Simulation summary

[LDA] HgCdSeTe (P3m1, no. 156): lowest optical phonon frequency at Γ (imaginary shown as negative) = 21.57 cm^-1
[vdW-DF2] zinc gallium sulfide (ZnGa2S4) (R-3m, no. 166) (remark: doubtful: it includes the strain energy of another functional's geometry): ΔE (vs. I-4 phase) = 97.61 meV/atom
[AM05] lead zirconium niobium oxide Pb3ZrNb2O9 (Cmmm, no. 65): N(E) within ~0.4 eV of E_F = 0.317 states/eV per atom
[LDA] β-zinc pyrovanadate, -2.4% [100] uniaxial strain: computed min. direct gap = 1.848 eV
[BLYP] Sn3SrNb2O9 (P-3m1) (remark: doubtful: it includes the strain energy of another functional's geometry): E_f = -2.2 eV per atom
[r²SCAN] Sb2S2Te (I4/mmm), at 6 GPa: volume per atom = 23 Å^3/atom
[LDA (VWN)] Nb2W2Mo intermetallic (I4/mmm, no. 139), ε_biax = +1.5% in the (001) plane: N(E) within ~0.2 eV of E_F = 0.548 states/eV per atom
[r2SCAN+rVV10] AuCu3-type ScIn3 (Pm-3m, no. 221): computed band-gap energy = 0.0 eV
[GGA-PBEsol] MnCoPtNi intermetallic (Pmmm, no. 47), ε_biax = -0.75% in the (100) plane (remark: doubtful): total magnetic moment per atom = 1.1 μ_B/atom
[GGA-PBE] A15 trimolybdenum silicide (Pm-3n, no. 223): E_f = -0.3 eV per atom [lab value: formation enthalpy -116.4 kJ/mol (298 K, Knudsen effusion)]
[GGA-PBE] Mg3SeTe2 (P3m1, no. 156): static dielectric constant = 8
[GGA-PBE] PbZnSe2 (R-3m): N(E) within ~0.2 eV of E_F = 0.037 states/eV per atom